DFT results

## α-BiSeO3Cl
HSE06 hybrid DFT results
lattice parameter along the a axis: 6.729 Å
lattice constant b: 8.027 Å
c: 8.669 Å
experiment: a = 6.353, b = 7.978, c = 8.651 Å (single crystal, 295 K, single-crystal X-ray diffraction, on the paper's own axes)

## V4AlC2P (P-6m2), (11-20) surface, 7.4 Å film
DFT (PBEsol) results
DOS near EF (about ±0.2 eV): 0.856 states/eV per atom

## Ta6SbAs8P3 (Cm), middle pair
SevenNet-0 (machine-learned potential) results
energy change ΔE on forming the pair from isolated defects: 0.010 eV

## orthorhombic Sc3Al2As3Se3 (No. 25)
r2SCAN meta-GGA results
D_calc: 3.511 g cm⁻³
nearest-neighbor distance averaged over all atoms: 2.474 Å
lattice parameter along the a axis: 4.116 Å
lattice constant b: 12.58 Å
c: 5.941 Å
mean interatomic distance between aluminum and its 4 nearest neighbouring atoms: 2.462 Å

## SrBi2O4 (C2/m), Ca substituting for Bi (site 2 of 2), 1 in 8
rVV10 results
calculated widest gap in the density of states around EF: 1.754 eV
calculated highest occupied to lowest unoccupied eigenvalue gap: 0.223 eV

## tetragonal RhBi4 (110) (No. 125), film 19.9 angstroms in thickness
DFT (PBEsol) results
surface energy: 0.6 J m⁻²

## cubic Sn6SiO8 (No. 216)
DFT (PBEsol) results
bulk modulus B: 42 GPa

## orthorhombic Hf2WIrO8 (100) (No. 35), film 10.2 angstroms in thickness
HISS results
remark: doubtful: the run may have ended in a false, metastable or unconverged electronic or spin state
DOS near EF (about ±0.2 eV): 0.259 states/eV per atom